Computed values

Formula & Symmetry & System & Method & Remark & Result & observed \\
\hline
monoclinic ordered GeS$_{0.75}$Se$_{1.25}$ & #5 & (100) facet, 10.2 Å thick film & HSE06@PBE & - & calculated minimum vertical band gap 2.147 eV & - \\
tetragonal YPtCd & #107 & neutral interstitial C atom, relative to the pure elements, supercell of 27 atoms & PET-OMat-S (machine-learned potential) & - & ΔE$_f$ 2.1 eV & - \\
Sb2Te3 & R-3m & sheet, 2 layers & PBE+D3(BJ) & - & E$_{vac}$ − E$_{CBM}$ 4.2 eV & - \\
monoclinic AlGa$_3$P$_3$As & #8 & - & DFT-r2SCAN & - & static relative permittivity 11 & - \\
hexagonal MoP & #187 & - & SevenNet-0 (machine-learned potential) & - & atomic volume 15 Å³/atom & volume = 14.35 Å³/atom (diffraction) \\
WSeS & - & sheet & LAK & doubtful & ionisation energy 5.2 eV & - \\
monoclinic Ge$_4$S$_2$SeTe & #6 & - & DFT (LDA) & - & atomic volume 21 Å³/atom & - \\
InGa$_5$Se$_4$S$_2$ & - & freestanding sheet & HSE06@PBE & doubtful & E$_{vac}$ − E$_{CBM}$ 3.6 eV & - \\
NbMo3Se8 & Pmm2 & neutral Se vacancy (site 3 of 4), 24-atom cell, from the pure elements & r2SCAN+D3(BJ) & - & ΔE$_f$ 3.4 eV & - \\
cubic ordered Al$_{0.25}$Ga$_{0.75}$Sb & #215 & - & PET-OMat-S (machine-learned potential) & - & bulk modulus B$_0$ 47 GPa & - \\
rhombohedral ordered GeTe$_{0.25}$Se$_{0.75}$ & #160 & - & DFT (LDA) & - & formation energy from the elements -0.2 eV per atom & - \\
monoclinic ordered Hf$_{0.5}$Zr$_{0.5}$O$_2$ & #11 & (001) facet, 21.4 Å thick film & DFT-PBEsol & doubtful: the cells may differ in a second way, such as a distortion that only some of them made, so their differences needn't come from the stated change & ionisation energy 5.8 eV & - \\
tetragonal Sr$_2$HfSnO$_6$ & #87 & (100) facet, 8.5 Å thick film & SevenNet-0 (machine-learned potential) & - & surface energy 1.1 J/m² & - \\
InP & - & thin (110)-oriented layer, approximately 8 Å thick & HSE03 & - & calculated bandgap energy 1.8 eV & - \\
rock-salt PbS & - & (110) facet, 16.7 Å thick film & HSE06@PBE & - & calculated bandgap energy 1.4 eV & bulk PbS (Fm-3m): band gap = 0.41 eV (direct) \\
rhombohedral SnZnSeTe & #160 & neutral Se vacancy, relative to the pure elements, supercell of 28 atoms & PBE+D3(BJ) & - & ΔE$_f$ 2.1 eV & - \\